DFT results

## t-barium tin tetrafluoride
PBE+D3(BJ) results
lattice parameter a: 4.405 angstrom
experiment: a = 4.354 Å (tetragonal ordered fluorite-type, powder, diffraction)

## (110)-oriented zinc blende indium mononitride surface, film thickness 5.4 Å
HSEsol results
ionization potential (IP): 5.91 eV

## TiWSi4 in F222, (110) surface, 6.1 Å film
rev-vdW-DF2 results
E_vac − EF: 4.51 eV

## (001)-oriented MnP-type palladium monosilicide surface, film thickness 9.1 Å
GGA-PBEsol results
specific surface energy: 1.80 J m⁻²

## GaIn3O6 in R3
GGA-PBEsol results
lattice parameter a: 5.377 angstrom
unit-cell edge length c: 14.18 angstrom

## (11-20)-oriented AlInO3 surface in R3m, film thickness 9.7 Å
HSE06@PBE results
ionization potential (IP): 6.95 eV

## Ru2PtNi in P4mm
GGA-PBEsol results
theoretical VBM–CBM gap: 0.00 eV

## tetragonal spinel manganomanganic oxide, N_O, 1 out of 16
HSE results
remark: not the ground state
theoretical maximum gap around the Fermi energy: 1.486 eV
theoretical ε(lowest unoccupied) − ε(highest occupied): 1.486 eV
M_tot per cell: 51 μ_B
largest local magnetic moment (spin contribution): 4.050 μ_B

## AgSbO3 in R-3c
AM05 results
atomic volume: 12.5 Å³ per atom
experiment: AgSbO3 (Fd-3m): volume = 13.44 Å³/atom (298 K, diffraction)

## NbSSe in P-6m2, neutral S_Se, supercell size: 24 atoms
GFN1-xTB (tight binding) results
N(E) within ~0.4 eV of EF: 1.036 states/eV per atom

## AlGa3N2P2 in Pm
GGA-PBEsol results
enthalpy of formation: -0.45 eV per atom

## PdSe2 in Pa-3, (010) surface, 9.4 Å film
GGA-PBEsol results
mean nearest-neighbour distance: 2.451 angstrom
vertical distance between the film's topmost and bottommost nuclei: 7.707 angstrom
minimum distance between any two atoms: 2.387 angstrom

## cubic dimagnesium silicide, neutral O_i, supercell size: 24 atoms, chemical potential limit: Si-rich
r²SCAN results
E_form: -3.30 eV

## P-aurous bromide
PBE+D3 results
theoretical Eg (direct): 1.569 eV

## (100)-oriented orthorhombic nickel monogermanide surface in Pnma, film thickness 8.1 Å
GGA-PBE results
N(E) within ~0.2 eV of EF: 0.567 states/eV per atom

## Hf2Se3Te3Zr in Cm
DFT-LDA results
theoretical VBM–CBM gap: 0.00 eV

## Mg3OS3Zn in Amm2, neutral Mg_Zn, supercell size: 32 atoms
HSEsol results
theoretical maximum gap around the Fermi energy: 3.163 eV
theoretical ε(lowest unoccupied) − ε(highest occupied): 3.163 eV

## Ti4Ni4SnGeSi2 in Pm
revPBE results
remark: doubtful: it includes the strain energy of another functional's geometry
enthalpy of formation: -0.61 eV per atom

## RbCdScN₂ in No. 25, potassium substituting for rubidium, substitution level 1/6
GGA-PBE results
theoretical maximum gap around the Fermi energy: 0.381 eV
theoretical ε(lowest unoccupied) − ε(highest occupied): 0.381 eV

## AgAl3Cu4Pt2 in Cm
GGA-PBE results
minimum distance between any two atoms: 2.445 angstrom

## N2TiZr in Pm, Hf_Ti (site 1 of 3), 1 out of 6
r²SCAN results
N(E) within ~0.4 eV of EF: 0.397 states/eV per atom

## Sc5In2N7 in R-3m, Ti substituting for Sc (site 1 of 3), 20% Ti
r²SCAN results
remark: doubtful
M_tot per cell: 0.111 μ_B
largest local magnetic moment (spin contribution): 0.082 μ_B

## NaO2, (010) film, about 8 Å thick
optB86b-vdW results
E_vac − EF: 4.91 eV

## Ta3CN2 in Pmm2, neutral C-on-N antisite (site 3 of 3), 24-atom cell
r²SCAN results
average outward displacement of the defect's nearest neighbors: -0.001 angstrom
maximum host-atom displacement: 0.028 angstrom

## Al3AsIn2P4 in R3m
DFT-LDA results
remark: doubtful: it includes the strain energy of another functional's geometry
enthalpy of formation: -0.41 eV per atom

## (11-20)-oriented aluminium nitride surface, film thickness 9.4 Å
GGA-PBE results
specific surface energy: 2.22 J m⁻²

## S4Se3TeTi4, two-dimensional (2D) nanosheet
GGA-PBE results
remark: doubtful
E_vac − E_CBM: 5.49 eV

## zirconium(IV) telluride in P-3m1, two-dimensional (2D) nanosheet, 1 monolayer
DFT-LDA results
N(E) within ~0.2 eV of EF: 0.348 states/eV per atom

## monoclinic germanium monoarsenide in C2/m
SevenNet-l3i5+D3(BJ) (machine-learned potential) results
atomic volume: 22.8 Å³ per atom

## Mo3WSi8 in Immm, (010) surface, 7.9 Å film
rSCAN results
E_vac − EF: 4.61 eV

## greenockite (cadmium monosulfide), Ag_Cd, 1 out of 18
GGA-PBE results
remark: doubtful
M_tot per cell: 0.279 μ_B
largest local magnetic moment (spin contribution): 0.046 μ_B

## MoO10Pb4W in Cm
GGA-PBE results
ρ_calc: 7.041 g cm⁻³
mean nearest-neighbour distance: 1.998 angstrom
lattice parameter a: 14.40 angstrom
b: 5.951 angstrom
unit-cell edge length c: 7.527 angstrom
lattice angle β of the conventional cell: 111.9 °